DFT results

trigonal Zn<sub>2</sub>MoHf<sub>3</sub> (P-3m1, #164), (11-22)-oriented surface by DFT (r2SCAN) -> work function 3.7 eV
La2Mn2Co15 (R-3m), (10-11) surface by DFT (r2SCAN) -> surface energy 1.7 J/m²
cubic Ir<sub>4</sub>Ca<sub>3</sub>Ge<sub>4</sub> (I-43m, #217) by the Boltzmann equation for a metal (on r2SCAN's electron-phonon coupling, with PBEsol's spin-orbit correction) -> mean free path of electrons at 300 K in r2SCAN, with any correction for spin-orbit coupling 2.4 nm, phonon-limited resistivity at 300 K 195.05 μΩ cm, resistivity at 300 K of a square wire 8 nm wide in r2SCAN, with any correction for spin-orbit coupling 241.3 μΩ cm, Drude lifetime of the electrons at 300 K in r2SCAN, with any correction for spin-orbit coupling 6.6 fs, ratio of the highest to the lowest resistivity by direction in r2SCAN, with any correction for spin-orbit coupling 1.00, phonon-limited resistivity at 300 K along the best direction in r2SCAN, with any correction for spin-orbit coupling 195.05 μΩ cm [observed: resistivity = 400 μΩ cm (polycrystal, 300 K, four-probe)]
tetragonal AlInAg<sub>2</sub>Se<sub>4</sub> (I-4, #82) by derived from AMSET without the carriers' screening of phonons (r2SCAN's bands fitted to HSE06's, with spin-orbit coupling), and from the phonons' Boltzmann equation (r2SCAN) -> peak figure of merit with holes at 900 K for the lattice scaled from 300 K 1.727
trigonal TiTeS (P3m1, #156) by r2SCAN+D4 -> net moment 0.0 μB per atom
hexagonal CoSc<sub>6</sub>Sb<sub>2</sub> (P-62m, #189) by DFT (r2SCAN) -> largest atomic moment 1.10 μB, magnetisation 0.20 T, size of the spin polarisation at Fermi level 39 %, lead of parallel spins over the best other order 65 meV per magnetic atom
ZnV4(PO4)6 (P-1) by r2SCAN+U -> net moment 0.0 μB per atom
Ruddlesden–Popper V<sub>2</sub>Sr<sub>3</sub>O<sub>7</sub> by DFT (r2SCAN) (remark: the magnetic order is undecided) -> net moment 0.2 μB per atom
LaCu4Al (Cmmm) by Meep, on r2SCAN -> wire-grid extinction ratio at 365 nm 21.0 dB, wire-grid transmittance at 365 nm 64 %
ScAg3 (Pmmn) by DFT (r2SCAN) -> volume 18 Å³ per atom
tetragonal BiMgK (P4/nmm, #129) by DFT (r2SCAN) -> energy of formation -0.6 eV per atom
hexagonal Hf<sub>4</sub>C<sub>3</sub>Sb (P6<sub>3</sub>/mmc, #194) by DFT (r2SCAN) -> root-mean-square Fermi velocity 7.05 10⁵ m/s, plasma frequency along a 4.90 eV, plasma frequency along b 4.90 eV, plasma frequency along c 2.75 eV
MnGa2Se4 (I-4) by r2SCAN+rVV10, with HSE06's ε∞ -> static permittivity 9
cubic WSi (P2<sub>1</sub>3, #198) by DFT (r2SCAN) -> shear modulus 143 GPa, Young's modulus 359 GPa
rhombohedral Na<sub>4</sub>MgInP<sub>3</sub>O<sub>12</sub> (R3c, #161) by hybrid DFT (HSE06) (remark: without LO-TO splitting) -> top optical phonon 1199 cm⁻¹
orthorhombic MgB<sub>4</sub> (Pnma, #62) by DFT (r2SCAN) -> lattice thermal conductivity in its best direction at 300 K by the Boltzmann equation in r2SCAN 16.83 W/(m K)
orthorhombic Ta<sub>3</sub>O<sub>7</sub>F (Cmm2, #35) by r2SCANh -> calculated least direct gap 4.50 eV, calculated band gap with spin-orbit coupling 3.74 eV, density 8.49 g/cm³, energy above competing phases -4 meV/atom
monoclinic CaSbO<sub>2</sub>Cl (P2<sub>1</sub>/m, #11), (100)-oriented surface by r2SCAN+rVV10 -> ionization potential 6.7 eV
orthorhombic Ni<sub>3</sub>Sb (Pmmn, #59) by DFT (r2SCAN) -> volume 13 Å³ per atom [observed: volume = 13.02 Å³/atom (diffraction)]
orthorhombic Hf<sub>3</sub>SiN (Cmcm, #63) by DFT (r2SCAN) -> energy of formation -1.2 eV per atom
monoclinic WLu<sub>2</sub>O<sub>6</sub> (P2/c, #13) by DFT (r2SCAN) -> density 9.75 g/cm³, energy above competing phases -48 meV/atom, cohesive energy 7.02 eV/atom
trigonal ZnMgCaAs<sub>2</sub> (P3m1, #156), temperature: 900, bands: hse06, carriers: electrons, doping: 19 by strained cells' levels (r2SCAN, without spin-orbit coupling) -> electrons' deformation potential 3.7 eV
monoclinic CaSr<sub>2</sub>Si<sub>2</sub>N<sub>2</sub> (P2<sub>1</sub>/m, #11) by DFT (r2SCAN) -> volume 21 Å³ per atom
K2AuP (Cmcm) by AMSET without the carriers' screening of phonons (r2SCAN's bands fitted to HSE06's, with spin-orbit coupling) -> share of polar phonons in the pure crystal's scattering of electrons at 600 K 98 %, ratio of the best axis's peak power factor with electrons at 600 K by AMSET to the worst axis's at that doping 16.5, peak power factor with electrons at 600 K by AMSET along the best axis 10.9 μW/(cm K²), conductivity with 10¹⁹ electrons per cm³ at 600 K by AMSET 28 S/cm, mobility with 10¹⁹ electrons per cm³ at 600 K by AMSET 18 cm²/(V s)
monoclinic Nd<sub>3</sub>Pr<sub>2</sub>Se<sub>6</sub> (C2/m, #12) by DFT (r2SCAN) -> contrast of the reflectance between polarisations at 633 nm 4 points
catangasite (TaGa<sub>3</sub>Ca<sub>3</sub>Si<sub>2</sub>O<sub>14</sub>) by hybrid DFT (HSE06) -> energy of formation -2.8 eV per atom
rhombohedral ZnHf<sub>4</sub>C<sub>2</sub>N (R-3m, #166) by r2SCAN, at 300 K with vibrations -> volume at 300 K with vibrations by r2SCAN 14.06 Å³ per atom
Ag3BiMg2O6 (R-3c) by DFT (r2SCAN) -> net moment 0.0 μB per atom
rhombohedral RuCa<sub>3</sub>NaO<sub>6</sub> (R-3c, #167) by DFT (r2SCAN) -> bulk modulus 113 GPa
monoclinic IrInO<sub>4</sub> (P2<sub>1</sub>/c, #14) by DFT (r2SCAN) -> shear modulus 85 GPa, Young's modulus 224 GPa
rhombohedral Al<sub>2</sub>BaSb<sub>2</sub>O<sub>7</sub> (R32, #155) by DFT (r2SCAN) -> shear modulus 25 GPa, Young's modulus 65 GPa
orthorhombic NiLi<sub>2</sub>SiO<sub>4</sub> (Pmn2<sub>1</sub>, #31) by r2SCAN+U -> density 3.42 g/cm³, energy above competing phases 34 meV/atom